| Formula | Symmetry | Functional | Volume at 300 K with vibrations by PBEsol [Å³ per atom] | experiment |
|---|---|---|---|---|
| Mn2LuB6 | Immm | PBEsol, at 300 K with vibrations | 8.69 | - |
| GaMo3Sc2Si3 | P-1 | PBEsol, at 300 K with vibrations | 15.67 | - |
| CaB2C2 | I4/mcm | PBEsol, at 300 K with vibrations | 10.48 | - |
| RhCo2GdB2 | Cmmm | PBEsol, at 300 K with vibrations | 11.47 | - |
| Tl3Dy | Pm-3m | PBEsol, at 300 K with vibrations | 25.86 | - |
| NiMnGdB6 | Imm2 | PBEsol, at 300 K with vibrations | 8.97 | - |
| TaTc | Pm-3m | PBEsol, at 300 K with vibrations | 15.75 | volume 15.96 Å³/atom (diffraction) |
| Lu3YSn2C2 | P3m1 | PBEsol, at 300 K with vibrations | 20.65 | - |
| AgCsTeBr | P4/nmm | PBEsol, at 300 K with vibrations | 35.85 | - |
| W3TaN | P4/nmm | PBEsol, at 300 K with vibrations | 13.71 | - |
| Ga4Ni5Nb | P-3m1 | PBEsol, at 300 K with vibrations | 12.58 | - |
| Ru2ThP2 | P-3m1 | PBEsol, at 300 K with vibrations | 17.76 | - |